Calculated properties

Calculations on Al₂HgSn in Cm, No. 8 with MACE-MPA-0 (machine-learned potential) (remark: doubtful) yield a formation energy of 0.12 eV atom⁻¹.

Calculations on W₂MoGe₃Si₃ in I4mm, No. 107 (under biaxial strain of +1% in the (001) plane) with PBEsol yield a cell volume per atom of 14.3 Å³/atom.

With MACE-MPA-0 (machine-learned potential), we obtain for ordered Ta₀.₅Nb₀.₅O₂ in P2₁/c, No. 14 (remark: without LO-TO splitting) a highest optical phonon frequency at Γ of 592 cm^-1.

With PBEsol, we obtain for ilmenite LiNbO₃ a lowest ω_opt(Γ) (< 0 if imaginary) of 168.2 cm^-1.

With PBE, we obtain for NbCrCSi in P4/mmm, No. 123 a N(E) within ~0.2 eV of EF of 0.559 states/eV per atom, a Fermi velocity averaged over the Fermi surface of 3.643 10⁵ m/s, a spin polarization near the Fermi level of 4.06 % and a highest spin moment of any atom of 1.861 μB.

With PBE, we obtain for Cs2ZrBrI5 in I4mm a formation energy of -1.47 eV atom⁻¹.

Calculations on Co₂Ag₃Cu in P2/m, No. 10 with LDA (remark: doubtful: it includes the strain energy of another functional's geometry) yield a formation energy of 0.38 eV atom⁻¹.

Calculations on layered LiNiO₂ with WC yield a N(E) within ~0.2 eV of EF of 0.594 states/eV per atom, a Fermi velocity averaged over the Fermi surface of 1.644 10⁵ m/s, a spin polarization near the Fermi level of 99.98 % and a highest spin moment of any atom of 0.770 μB.

Calculations on ordered Zr₀.₂₅Ti₀.₇₅O₂ in Cm, No. 8 with GFN1-xTB (tight binding) yield a cell volume per atom of 11.4 Å³/atom.

With PBE+D3(BJ), we obtain for α-cristobalite SiO2 in P41212 a formation energy of -2.82 eV atom⁻¹. When it is measured, the formation enthalpy is -909.5 kJ/mol (α-cristobalite, 298 K).

Calculations on ω-Ti (under biaxial strain of +1.6% in the (112̄0) plane) with GFN1-xTB (tight binding) yield an energy difference ΔE with respect to the unstrained lattice of 7.005 meV/atom and an average in-plane stress (tensile positive) of 3.295 GPa.

With SevenNet-l3i5 (machine-learned potential), we obtain for Ni2GaBi in Pmn21 (+1.5% uniaxial strain along [001]) an energy difference ΔE with respect to the unstrained lattice of 0.618 meV/atom and a uniaxial stress (tension positive) of 0.789 GPa.

Calculations on AgCuIn in P3m1, No. 156 with SevenNet-l3i5 (machine-learned potential) yield a cell volume per atom of 17.6 Å³/atom.

With PBE+U, we obtain for Na₂SrV₂O₇ in I4/mmm, No. 139 a highest spin moment of any atom of 0.000 μB.

Calculations on SrCaW2O6 in P4/mmm with PBEsol yield a N(E) within ~0.2 eV of EF of 0.308 states/eV per atom.

Calculations on Li₄SrTe₂Br₂ in P4/mmm, No. 123 with PW91 yield an electron effective mass m* of 0.30 m0.

Calculations on CuSnO₃ in C2/m, No. 12 with MACE-MPA-0 (machine-learned potential) (remark: without LO-TO splitting) yield a highest optical phonon frequency at Γ of 628 cm^-1.

Calculations on Ge4SSe2Te in Pm with LDA (remark: doubtful: the k-points may have missed a band edge, or a crossing of bands) yield an electron effective mass m* of 0.27 m0.

With PBEsol, we obtain for ScAs in F4̄3m, No. 216 a cell volume per atom of 27.5 Å³/atom. Experimentally, ScAs (Fm-3m) has a volume of 20.39 Å³/atom (diffraction).

With GFN1-xTB (tight binding), we obtain for ordered Sn₀.₂₅Si₀.₂₅Ge₀.₅ in Pm, No. 6 (sheared by +3% between the [001] and [010] axes) an energy difference ΔE with respect to the unstrained lattice of 1.990 meV/atom and a stress in shear of 0.836 GPa.

With PET-OMat-S (machine-learned potential), we obtain for CuAu-ordered GaAs₀.₅Sb₀.₅ in P4̄m2, No. 115 a C44 of 41.92 GPa.

With PET-OMAD-S (machine-learned potential), we obtain for Tl₂HCl in P4/mbm, No. 127 a formation energy of -0.27 eV atom⁻¹.

With PET-OMAD-S (machine-learned potential), we obtain for GaInAsSb in R3m, No. 160 a Hill-averaged shear modulus GH of 22.59 GPa, an aggregate Young's modulus Y (VRH) of 58.43 GPa, a C11 of 75.31 GPa, a C12 of 29.48 GPa, a C13 of 30.08 GPa and a C33 of 97.29 GPa.

Calculations on CdHgZnS₃ in P3m1, No. 156 with PBE+D3(BJ) yield a lowest ω_opt(Γ) (< 0 if imaginary) of 27.68 cm^-1.